DFT results

[MS-PBEl] rhombohedral LaNi intermetallic (R-3m): V/N = 26.1 Å^3/atom
[PET-MAD-S 1.6 (machine-learned potential)] monoclinic Ta2W2Cu intermetallic (C2/m), constrained to the Ta2W2Mo lattice (remark: without LO-TO splitting): highest optical phonon frequency at Γ = 175 cm-1
[r2SCAN+rVV10] hexagonal CaTe (calcium telluride) (P6_3/mmc), optimized at 1.5 GPa, initially NiAs-type: V/N = 31.4 Å^3/atom [lab value: CaTe (Fm-3m) at ambient pressure: volume = 31.93 Å³/atom (diffraction)]
[r2SCAN meta-GGA] rhombohedral CGe3Pb6 (R3m): V/N = 31.2 Å^3/atom